DFT results

Formula  Symmetry  System  Functional  Curie-Weiss temperature by the fit to orders in HSE06 [K]  experimental value
K2V3O8 fresnoite  -  transition: Curie  HSE06 fit to orders  -3  Curie-Weiss temperature -17 K (along c, from the ⁵¹V NMR shift, on a single crystal)
Magnéli phase V4O7  -  transition: Curie  HSE06 fit to orders  34  Curie-Weiss temperature -20 K (fit above the metal-insulator transition)
spinel ZnFe2O4  Fd-3m  transition: Néel  HSE06 fit to orders  56  Curie-Weiss temperature -25 K (roughly, the lowest of crystals that differ in disorder, from the magnetic susceptibility)
cesium ruthenium oxide Cs2RuO4  No. 62  transition: Néel  HSE06 fit to orders  -6  -
scandium vanadium oxide Sc2V2O7  No. 12  transition: either  HSE06 fit to orders  136  -
Sr6Co3RuO12  R32  transition: Néel  HSE06 fit to orders  -8  -